First-principles data

DFT (PBEsol) run on HgFeAl4Se8 (F-43m), +1.5% biaxial strain in the (001) plane finished: net spin moment = 0.29 μB per atom
DFT-LDA run on SnSb2Te4, sheet finished: VBM depth below vacuum = 5.06 eV
SevenNet-0 (machine-learned potential) run on CaSr2O3 (P-3m1), under biaxial strain of +2.4% in the (0001) plane finished: strain-induced change in total energy = 10.18 meV per atom, average in-plane stress (tensile positive) = 4.039 GPa
DFT (PBE) run on Ti4Co5Pt (P4/mmm), +1% biaxial strain in the (001) plane (remark: doubtful) finished: strain-induced change in total energy = 2.240 meV per atom
DFT (r2SCAN) run on MnCoBO4 (P21/c) finished: largest local spin magnetic moment μ_spin = 3.820 μ_B
DFT (PBEsol) run on C (Fd-3m), under biaxial strain of -0.75% in the (111) plane finished: strain-induced change in total energy = 2.868 meV per atom, average in-plane stress (tensile positive) = -9.903 GPa
DFT (PBEsol) run on γ-Zn3P2O8 (P21/c), -1% strain applied along the [010] axis finished: distance from Zn to its farthest first-shell neighbor = 2.202 Å, average transverse strain = 0.312 %
DFT (r2SCAN) run on TaSbO5 (P1), P1 ordering, 33% unlike pairs finished: energy relative to the Pm ordering = -14.51 meV per atom
DFT (PBE) run on KNa2SbI6 (P4/m) (remark: without LO-TO splitting) finished: highest optical phonon frequency at Γ = 235 cm⁻¹
Tersoff (force field) run on 3C-SiC, under biaxial strain of +1% in the (111) plane finished: strain-induced change in total energy = 3.756 meV per atom, average in-plane stress (tensile positive) = 5.704 GPa
PET-MAD-S 1.6 (machine-learned potential) run on CuAl2 (P4/mmm) finished: atomic volume = 15.9 A^3/atom; vs lab value: CuAl2 (I4/mcm): volume = 14.96 Å³/atom (diffraction)
DFT-LDA run on 4H-Ge, under biaxial strain of +2.25% in the (0001) plane finished: atomic volume = 22.6 A^3/atom; vs lab value: unstrained Ge (Fd-3m): volume = 22.63 Å³/atom (diffraction)
GFN1-xTB (tight binding) run on AlB3N3As (P3m1) finished: frequency of the lowest Γ-point optical mode (negative values denote imaginary frequencies) = 12.11 cm⁻¹
PET-MAD-S 1.6 (machine-learned potential) run on Zr2BaPbO6 (P4/mmm), uniaxially strained by +2% along [100], zero transverse strain finished: strain-induced change in total energy = 5.343 meV per atom, longitudinal stress in uniaxial tension (+) or compression (−) = 5.648 GPa
PBE+U run on MnLa2BaO5 (I4/mcm) finished: a = 6.956 Å, lattice constant c = 11.93 Å
DFT (PBE) run on rhombohedral CsGeBr3, under biaxial strain of -2% in the (0001) plane (remark: doubtful) finished: atomic volume = 38.3 A^3/atom
DFT (PBE) run on ScLaMgO4 (I4mm), lattice parameters set to MgLaLuO4 values finished: m_e* = 0.71 m_0
DFT-LDA run on MgGe2O3, two-dimensional structure finished: VBM depth below vacuum = 4.94 eV
PW91 run on HfTaVSi6 (P2) finished: density of states within about 0.2 eV of the Fermi energy = 0.267 states/eV per atom
SCAN run on Ga2ScYN4 (I-4) finished: m_h* (harmonic average over directions) = 1.932 m_0
MACE-MPA-0 (machine-learned potential) run on Co3Ni2Si10 (Immm), +1% biaxial strain in the (001) plane finished: strain-induced change in total energy = 2.480 meV per atom, average in-plane stress (tensile positive) = 2.956 GPa
DFT (PBE) run on AlIn3Sc2N6 (Pmm2) (remark: doubtful: it includes the strain energy of another functional's geometry) finished: ΔE_f = -0.58 eV per atom
rVV10 run on PbZnO2 (P4mm) finished: atomic volume = 16.6 A^3/atom
SevenNet-l3i5 (machine-learned potential) run on Zn3Cu2O5 (Imm2) finished: modulus of rigidity (Hill average) = 19.84 GPa, E_Hill = 56.54 GPa, Poisson's ratio (Hill) = 0.425, polycrystalline P-wave velocity = 5.247 km s⁻¹, polycrystalline transverse sound velocity = 1.900 km s⁻¹, Debye temperature (elastic) = 279.2 K